First-principles data

DFT (PBEsol) predicts that rocksalt yttrium nitride [Fm-3m] (-1.6% biaxial strain in the (001) plane) has an E(ε) − E(0) of 10.12 meV atom⁻¹ and a mean in-plane stress (negative in compression) of -6.992 GPa.

PET-OMat-S (machine-learned potential) gives Mn3Fe3GaBi [P-6m2] (-1% uniaxial strain along [0001]) an atomic volume of 13.6 Å³ per atom.

GFN1-xTB (tight binding) predicts that ordered Si0.5Ge0.5 [Pmna] has an atomic volume of 23.0 Å³ per atom.

DFT (PBEsol) predicts that CsBiO3 [Pm-3m] (remark: doubtful) has a near-Fermi-level density of states (DOS, window half-width ≈ 0.2 eV) of 0.604 states/eV per atom.

CHGNet 0.3.0 (machine-learned potential) predicts that CsCl-type ruthenium aluminide (+2% biaxial strain in the (111) plane) has an E(ε) − E(0) of 6.874 meV atom⁻¹ and a mean in-plane stress (negative in compression) of 4.157 GPa.

MEAM (force field) predicts that FeCoNi2 [Pmm2] (-0.5% uniaxial strain along [001]) has an atomic volume of 11.2 Å³ per atom.

PET-MAD-S 1.6 (machine-learned potential) gives Ta4VCN4 [Cm] an atomic volume of 10.5 Å³ per atom.

DFT (PBEsol) gives GaAl2N3 [P3m1] (on the lattice of InAl2N3) (remark: without LO-TO splitting) a highest-frequency Γ mode without LO–TO splitting of 668 1/cm.

As measured, unstrained Co3InN (Pm-3m) has a = 3.854 Å (powder diffraction). DFT (PBE) gives antiperovskite Co3InN (+2% uniaxial strain along [111]) a lattice parameter a of 3.864 angstrom, a mass density of 8.802 g cm⁻³, an average nearest-neighbor distance of 2.087 angstrom, a shortest N nearest-neighbour distance of 1.932 angstrom, a distance from nitrogen to the furthest atom in its first coordination sphere of 1.932 angstrom and an average Poisson strain of -0.580 %.

PET-OMAD-S (machine-learned potential) predicts that ZnPbSSe [R3m] has a formation energy of -0.48 eV/atom.

PBE+D3 predicts that ordered InSb0.75As0.25 [P3m1] (remark: doubtful: it includes the strain energy of another functional's geometry) has a formation energy of -0.13 eV/atom.

rVV10 predicts that ordered Sn0.5Ge0.5Te [Pmn21] (-2.25% biaxial strain in the (010) plane) has a distance from tellurium to the furthest atom in its first coordination sphere of 3.035 angstrom and a lattice strain perpendicular to the (010) planes of 0.846 %.